PBEsol+D3(BJ) predicts that GeO2 (I-4m2) has a volume of 16.5 Å³/atom. Experimentally, GeO2 (P42/mnm) has a volume of 9.20 Å³/atom (diffraction).

PET-OMat-S (machine-learned potential) predicts that Cs2MnCuI6 (P-3m1) has a volume of 40.1 Å³/atom.

MACE-MPA-0 (machine-learned potential) gives Ru2PtNiAl4 (Pm) (remark: doubtful: it relaxed to a cell whose proportions differ from the given one's by over 8%) a volume of 14.7 Å³/atom.

MACE-MPA-0 (machine-learned potential) predicts that YAl7N8 (P4/mmm) has a volume of 9.6 Å³/atom.

DFT-LDA predicts that Ti3Mo3C2N4 (P3m1) has a volume of 9.7 Å³/atom.

SevenNet-l3i5 (machine-learned potential) gives ordered Sr0.5Ca0.5ZrO3 (Imm2) a volume of 14.0 Å³/atom.

DFT (PBEsol) predicts that ordered K0.6Na0.4Cl (Immm) (+1% [010] uniaxial strain) has a volume of 27.0 Å³/atom.

PET-OMAD-S (machine-learned potential) predicts that Ge3C (P21/m) has a volume of 17.2 Å³/atom.

SevenNet-0 (machine-learned potential) gives ordered Ta0.5Nb0.5P (Pc) (+1.5% (001) biaxial strain) a volume of 16.3 Å³/atom.

r2SCAN meta-GGA predicts that ordered InP0.75Sb0.25 (Amm2) has a volume of 28.0 Å³/atom.

DFT (PBEsol) predicts that ordered RuGe0.5Si0.5 (P21) (+1.5% [100] uniaxial strain) has a volume of 13.6 Å³/atom.

DFT (PBEsol) predicts that Cd3Se2Te (P3m1) (+2% (0001) biaxial strain) has a volume of 30.7 Å³/atom.

DFT (PBEsol) predicts that ordered Ge0.75Si0.25 (P63mc) (-2.4% (0001) biaxial strain) has a volume of 21.3 Å³/atom.

SevenNet-l3i5 (machine-learned potential) gives HfMoN2 (P-3m1) (+1.6% biaxial strain in the (11-20) plane) a volume of 11.4 Å³/atom.

DFT (PBEsol) gives YVCoAu (Amm2) a volume of 18.3 Å³/atom.

DFT (PBEsol) predicts that FeNbO4 (iron(III) niobate) (Cmmm) (-2% (001) biaxial strain) (remark: not the ground state) has a volume of 10.7 Å³/atom. When unstrained FeNbO4 (P2/c) is measured, the volume is 10.82 Å³/atom (diffraction).

DFT (PBE) predicts that PbHfO3 (Cm) has a volume of 14.7 Å³/atom. In the lab, PbHfO3 (Pbam) shows a volume of 14.10 Å³/atom (100 K, diffraction).

DFT (PBE) predicts that Mn2RhNiAs2 (Pm) has a volume of 14.1 Å³/atom.

r2SCAN meta-GGA gives Nb2W5 (C2/m) a volume of 16.3 Å³/atom.

rSCAN gives LiPF4 (P-43m) a volume of 13.1 Å³/atom.

DFT (PBE) gives TaNb4P5 (P-6m2) a volume of 16.0 Å³/atom.

DFT (PBE) gives MgCu2TiO4 (P-6m2) a volume of 11.6 Å³/atom.

MACE-MPA-0 (machine-learned potential) predicts that ordered LiTa0.5Nb0.5O3 (P4/mmm) has a volume of 12.6 Å³/atom.

r2SCAN meta-GGA gives AgBiO2 (P4mm) (under 3 GPa pressure) a volume of 14.6 Å³/atom.

PET-OMat-S (machine-learned potential) gives Ta2MoHg (Fm-3m) a volume of 18.1 Å³/atom.

DFT (PBE) predicts that Sc2PbS4 (Pnma) (+1% uniaxial strain along [001]) has a volume of 21.9 Å³/atom. Experiment gives unstrained Sc2PbS4 (Pnma) a volume of 21.40 Å³/atom (diffraction).

PET-OMat-S+D3(BJ) (machine-learned potential) predicts that BaSrHfZrO6 (Pmmm) (+0.5% uniaxial strain along [001]) has a volume of 14.5 Å³/atom.

r2SCAN meta-GGA gives Sr2N (strontium subnitride) (R-3m) (+2.4% [0001] uniaxial strain) a volume of 30.5 Å³/atom.

r2SCAN meta-GGA predicts that BeGeCTe (I212121) has a volume of 16.9 Å³/atom.

PET-OMat-S (machine-learned potential) gives Ti2Si3C5 (R3m) (-2.4% (0001) biaxial strain) a volume of 11.2 Å³/atom.

DFT (PBE) gives AlNbO4 (Pmn21) a volume of 13.5 Å³/atom.

DFT-LDA gives 2H-molybdenum ditelluride a volume of 24.4 Å³/atom. Experimentally, it has a volume of 24.96 Å³/atom (diffraction).